Calculated properties

[HSE06 hybrid DFT] NaZn2AlO4 [Pmn21]: E_form = -2.09 eV per atom
[r2SCAN+rVV10] SnSe2 [C2/m], (100) surface: surface energy = 0.24 J/m^2
[PBE0] cubic yttrium oxyfluoride [F-43m]: cell volume per atom = 12.9 Å³/atom; vs observed: YOF (R-3m): volume = 13.10 Å³/atom (diffraction)
[a learned potential, on slabs that it relaxed and DFT didn't] Heusler ScCu2In [Fm-3m], face: (1 0 0): area-weighted surface energy of the Wulff shape (MLIP-relaxed slabs, no DFT relaxation) = 1.74 J/m^2, area fraction of the dominant facet family in the Wulff shape (MLIP-relaxed slabs, no DFT relaxation) = 38 %, equilibrium crystal shape (ECS) flatness (slabs relaxed by ML potential, not DFT) = 1, elongation of the Wulff construction from slabs optimized with a machine learning interatomic potential but not with DFT = 1, Wulff shape sphericity (MLIP-relaxed slabs, no DFT relaxation) = 0.98, A({100})/A_total in the Wulff construction (slabs relaxed by MLIP only, not DFT) = 5 %